tetragonal YBiAl2O6 in I-42m, #121; r2SCAN (remark: doubtful); hole eff. mass (directional harmonic avg.): 1.605 m_0
tetragonal NaSnP in P4/nmm, #129; MACE-MPA-0 (machine-learned potential) (remark: without LO-TO splitting); highest phonon wavenumber at q = 0 (without LO–TO splitting): 250 cm⁻¹
tetragonal BaO2; PBEsol; V/N: 16.5 Å^3/atom [expt.: volume 16.52 Å³/atom (diffraction)]
AgCuCl2 in P3m1, at 6 GPa; PBEsol+D3(BJ) (remark: doubtful: it relaxed to a cell whose proportions differ from the given one's by over 8%); V/N: 17.6 Å^3/atom
Cr2F3Cl3, sheet; HSE03; calculated band gap: 3.81 eV
VSSe, atomically thin sheet, in the MoSSe lattice; PBEsol; electronic DOS in a window of about ±0.2 eV centered on the Fermi energy: 0.495 states/eV per atom; spin polarization around the Fermi energy: -9.54 %; max. atomic spin moment m_s: 0.723 μB
hexagonal RbVCl3 in P63/mmc, #194, +0.75% equibiaxial strain in (0001); PBE; lowest optical-branch frequency at the BZ center (negative for an imaginary mode): 18.01 cm⁻¹
orthorhombic ordered CdS0.125Se0.125Te0.75 in Pmm2, #25, -1% equibiaxial strain in (100); PBE; V/N: 33.3 Å^3/atom
LaNiO3 in R-3c; PBE; net spin moment: 0.11 Bohr magnetons per atom
CsRb2CoF6 in P-1; r2SCAN; max. atomic spin moment m_s: 3.240 μB
monoclinic InGa2Al3P6 in Cm, #8, uniaxially strained by +1.6% along [001], zero transverse strain; PBEsol; calculated band gap: 1.36 eV
orthorhombic NaLi2F3 in Immm, #71, under an applied pressure of 1.5 GPa; PBEsol; lowest optical-branch frequency at the BZ center (negative for an imaginary mode): -49.45 cm⁻¹; average high-frequency dielectric constant: 2.014